{"compound": "zincblende zinc(II) selenide", "space_group": "No. 216", "system": "biaxially strained by -1% in the (111) plane", "method": "DFT-PBE", "E_strained − E_unstrained [meV/atom]": 1.836, "mean in-plane stress σ∥ (positive = tensile) [GPa]": -1.270}
{"compound": "Al3 Cu1 Pt1", "space_group": "No. 156", "method": "DFT (r2SCAN)", "bulk modulus [GPa]": 138}
{"compound": "AuIn2", "space_group": "Fm-3m", "system": "+1% biaxial strain in the (111) plane", "method": "DFT-PBEsol", "mean atomic volume [Å³ per atom]": 24, "experimental value": "unstrained AuIn2 (Fm-3m): volume 22.91 Å³/atom (diffraction)"}
{"compound": "ZrTiC2", "space_group": "P4/mmm", "system": "1 + 1 superlattice", "method": "DFT-PBEsol", "intrinsic resistivity at 300 K [micro-ohm cm]": 21}
{"compound": "wurtzite AlN", "space_group": "P63mc", "system": "+3% biaxial strain in the (0001) plane", "method": "DFT-PBEsol", "bulk modulus [GPa]": 168, "experimental value": "unstrained AlN (wurtzite, P63mc): bulk modulus 220 GPa"}
{"compound": "Ga1 N3 Sc2", "space_group": "No. 164", "method": "DFT-PBEsol", "calculated smallest valence-to-conduction band gap at the same k-point [eV]": 1.929}
{"compound": "NiBe (nickel beryllide)", "space_group": "No. 221", "method": "SCAN", "average DOS within approximately ±0.2 eV of the Fermi level [states/eV per atom]": 0.430, "average electron speed at the Fermi level [10⁵ m/s]": 4.264}
{"compound": "hexagonal close-packed magnesium metal", "system": "biaxially strained by +1% in the (0001) plane", "method": "DFT-PBE", "remark": "without LO-TO splitting", "highest-frequency Γ mode without LO–TO splitting [cm⁻¹]": 262, "experimental value": "unstrained Mg (hcp, P63/mmc): highest zone-centre phonon 7.23 THz (290 K, Γ3+ mode, from force-constant fit to measured phonon data)"}
{"compound": "B1 yttrium monosulfide", "system": "under uniaxial strain of -1% in the [110] direction", "method": "DFT (r2SCAN)", "average DOS within approximately ±0.2 eV of the Fermi level [states/eV per atom]": 0.441, "average electron speed at the Fermi level [10⁵ m/s]": 8.966, "free-carrier plasma energy averaged over all directions [eV]": 6.905, "directionally averaged resistivity–mean free path product [10⁻¹⁶ Ω m²]": 9.926, "E_strained − E_unstrained [meV/atom]": 0.457, "stress along the uniaxial loading direction (positive for tension) [GPa]": -0.758}
{"compound": "C2 Nb1 Ta1", "space_group": "No. 166", "method": "DFT (LDA)", "heat of formation [eV/atom]": -0.7}
{"compound": "Ga1 N3 Sc1 Y1", "space_group": "No. 156", "system": "constrained to the ScInGaN3 lattice", "method": "DFT-PBEsol", "harmonic average of the effective mass of holes over crystal directions [m_e]": 0.597}
{"compound": "BN (boron nitride)", "space_group": "No. 187", "system": "biaxially strained by -1.5% in the (0001) plane", "method": "DFT (LDA)", "mean atomic volume [Å³ per atom]": 8, "experimental value": "unstrained BN (F-43m): volume 5.91 Å³/atom (diffraction)"}